Simulation summary

According to r²SCAN, GeSc<sub>3</sub>Y (I4/mmm, no. 139) has a crystal density of 4.12 g cm⁻³, a formation energy with respect to competing phases of 69 meV per atom, a crystal binding energy relative to isolated atoms of 4.46 eV atom⁻¹ and a N(E<sub>F</sub>) of 1.14 per eV per atom.
According to r²SCAN+U, Br<sub>9</sub>Mo<sub>2</sub>Na<sub>3</sub> (Cm, no. 8) has a maximum on-site magnetic moment of 2.31 μB, a μ_0M_s of 0.00 T and a min(E<sub>non</sub>-FM) − E<sub>FM</sub> of -37 meV per magnetic atom.
At the r²SCAN+rVV10 level, AsCs (P2<sub>1</sub>/c, no. 14) shows a bulk elastic modulus of 18 GPa.
At the r²SCAN level, AsCoV (Pnma, no. 62) shows a V/N of 13 Å³/atom.
At the HSE level, Sr<sub>2</sub>NH (strontium nitride hydride) (R-3m, no. 166) shows a calculated E<sub>g</sub>^dir of 2.72 eV.
At the r²SCAN+rVV10 level, ClFN<sub>2</sub>Ti<sub>2</sub> (P2<sub>1</sub>/m, no. 11) shows a crystal density of 3.35 g cm⁻³ and a crystal binding energy relative to isolated atoms of 5.79 eV atom⁻¹.
According to r²SCAN, orthorhombic yttrium manganite (Pnma, no. 62) has a net magnetic moment μ of 0.0 μB per atom. In the lab, YMnO3 (hexagonal, P63cm) shows a saturation moment per atom of 0.04 μB (in a saturating field, average per Mn over oxygen-deficient strained film on Al2O3 with coexisting ferromagnetic and antiferromagnetic regions, SQUID magnetometry).
According to GGA-PBE, Zr2Cu (I4/mmm) has a crystal density of 6.99 g cm⁻³, a formation energy with respect to competing phases of -41 meV per atom, a crystal binding energy relative to isolated atoms of 5.45 eV atom⁻¹ and a N(E<sub>F</sub>) of 0.57 per eV per atom.
According to r²SCAN, MgNi<sub>2</sub>Sc<sub>3</sub>Si<sub>4</sub> (Cm, no. 8) has a maximum on-site magnetic moment of 0.07 μB, a μ_0M_s of 0.02 T, a Fermi-level spin polarization magnitude of 26 % and a min(E<sub>non</sub>-FM) − E<sub>FM</sub> of 1 meV per magnetic atom.
At the GGA-PBEsol level, Cr<sub>2</sub>CuH<sub>2</sub> (I4/mmm, no. 139) shows a crystal density of 7.13 g cm⁻³ and a N(E<sub>F</sub>) of 0.53 per eV per atom.
According to GGA-PBE, CeCu2Al7 (Amm2) has a formation energy per atom of -0.2 eV atom⁻¹.
At the r²SCAN0 level, F<sub>6</sub>Rb<sub>3</sub>Tl (Fm-3m, no. 225) shows a calculated bandgap of 6.9 eV.
According to r²SCAN, Mn<sub>5</sub>P<sub>2</sub>Te<sub>2</sub> (P-3m1, no. 164) has a formation energy per atom of -0.5 eV atom⁻¹.
At the r²SCAN with spin-orbit coupling level, BrS<sub>2</sub>Tl<sub>5</sub> (I4/mcm, no. 140) shows an E<sub>inv</sub> (r2SCAN, negative for inverted bands) of 0.59 eV.
At the HSE level, Cs<sub>2</sub>I<sub>6</sub>PbSn (P312, no. 149) shows a calculated E<sub>g</sub>^dir of 3.12 eV, a crystal density of 4.19 g cm⁻³ and a formation energy with respect to competing phases of 45 meV per atom. Experiment gives CsPb0.5Sn0.5I3 (alloy, Pnma) a band gap of 1.34 eV (film, optical absorption).
According to r²SCAN+rVV10, HgI<sub>4</sub>K<sub>2</sub> (Fd-3m, no. 227) has an elastic shear modulus of 3 GPa and an elastic modulus of 10 GPa.